Calculated properties

Q: What does DFT (r2SCAN) give for Ta4GeC3 (R-3m)?
A: The formation energy is -0.60 eV/atom.

Q: What does RPBE against the same mixture relaxed again give for BaTi4O3N3 (I4/mmm) (compare: mixture)?
A: The energy in RPBE above the mixture of its competing phases is 54 meV per atom.

Task: estimate the DFT (r2SCAN) result for Rb2CdO2 (Pbcn).
Answer: computed least direct gap 1.87 eV

Q: What does r²SCAN+rVV10 give for Mg8Hg7TcTe16 (R3m)?
A: The bulk modulus is 41 GPa.

Task: estimate the DFT (LDA) result for LaPd3S4 (Pm-3n).
Answer: shear modulus 39 GPa and Young's modulus 105 GPa

Task: estimate the r²SCAN+rVV10 result for ZnPd(BO3)2 (R-3).
Answer: net magnetic moment 0.00 μB/atom

Q: What does DFT (r2SCAN) give for Fe26Pt3 (I4/mmm)?
A: The density is 9.59 g/cm³, the energy above competing phases is 76 meV/atom, the cohesive energy is 4.80 eV/atom and the states at Fermi level is 0.72 per eV per atom.

Q: What does r²SCAN+rVV10 give for LuBi2InS6 (Pmn2_1)?
A: The net magnetic moment is 0.00 μB/atom.

Q: What does DFT (r2SCAN) give for the (101) surface of CoP (Pnma)?
A: The surface energy is 1.36 J/m2.

Q: What does r²SCAN+U give for ferberite (FeWO4) (P2/c)?
A: The largest atomic moment is 3.45 μB, the magnetisation is 0.00 T and the lead of parallel spins over the best other order is -5 meV per magnetic atom.
Experiment gives it an ordered moment of 4.75 μB (for Fe, at 30 K, by neutron diffraction, on a powder).

Task: estimate the DFT (r2SCAN) result for IrPd20AgGe8Te6 (Cm).
Answer: volume 17.7 Å³/atom

Q: What does DFT (r2SCAN) give for CoGe (P-62m)?
A: The shear modulus is 101 GPa and the Young's modulus is 253 GPa.

Task: estimate the r²SCAN+U result for Ni3V2O8 (Pmna) (remark: the magnetic order is undecided).
Answer: net magnetic moment 0.15 μB/atom

Task: estimate the r²SCAN+rVV10 result for Sc3Hf4N8 (R-3m) (no spin).
Answer: formation energy -2.03 eV/atom

Q: What does DFT (r2SCAN) give for the (11-20) face of Ni3Al2Si3 (R-3m) (spin polarization neglected)?
A: The work function is 4.89 eV.

Task: estimate the DFT (r2SCAN) result for Cr2VO5 (Cmcm).
Answer: formation energy -2.46 eV/atom

Task: estimate the r²SCAN+rVV10 result for Nb3WSe8 (Cm).
Answer: formation energy -0.90 eV/atom

Q: What does a search for hops corrected in HSE06 (with a learned potential, which alone relaxed some or all structures) give for CaV3O7 (Pnma)?
A: The migration barrier for interstitial Cu along the easiest path, by HSE06 is 0.48 eV.

Task: estimate the DFT (r2SCAN) result for fluorite-type HgF2.
Answer: net magnetic moment 0.00 μB/atom

Q: What does r²SCAN+rVV10 give for MoZn4In7Sn4Sb16 (P-4)?
A: The formation energy is -0.05 eV/atom.

Q: What does r²SCAN+rVV10 give for ordered Sc2Te0.5Se2.5 (Fdd2)?
A: The density is 4.70 g/cm³, the energy above competing phases is 8 meV/atom and the cohesive energy is 5.17 eV/atom.

Q: What does r²SCAN+U give for Ba8Cu3(HAsO4)(AsO4)6(SO4) (P1)?
A: The shear modulus is 19 GPa and the Young's modulus is 50 GPa.

Task: estimate the hybrid DFT (HSE06) result for MgGa2N2 (P6_3/mmc).
Answer: computed least direct gap 2.78 eV

Task: estimate the r²SCAN+rVV10 result for RbAl2Hf2N5 (P-3m1).
Answer: share of the equilibrium shape on its main form of face 55 %, elongation of the equilibrium shape 1, sphericity of the equilibrium shape 0.76 and formation energy of a 5 nm particle -1.405 eV per atom

Task: estimate the DFT (r2SCAN) result for Hf6Ta2PbSnB14 (P3m1).
Answer: formation energy -0.85 eV/atom

Q: What does r²SCAN+rVV10 give for AcCuAs2 (I4/mmm)?
A: The net magnetic moment is 0.00 μB/atom.

Task: estimate the r²SCAN+rVV10 result for NaTa3N4 (P-3m1).
Answer: volume 11.1 Å³/atom

Task: estimate the hybrid DFT (HSE06) result for Na3CaOF3 (Pm-3m).
Answer: computed band gap 3.72 eV

Task: estimate the hybrid DFT (HSE06) result for HfSiPO2N3 (P21/c).
Answer: computed band gap 4.36 eV

Task: estimate the r²SCAN+rVV10 result for the (11-28) face of MoTeSe (P6_3mc).
Answer: surface energy 0.87 J/m2

Q: What does DFT (LDA) give for Ni3Ge2Sb (P6/mmm)?
A: The net magnetic moment is 0.00 μB/atom.

Task: estimate the DFT (r2SCAN) result for Hf8Al2Pb2N5 (P-3m1).
Answer: formation energy -1.20 eV/atom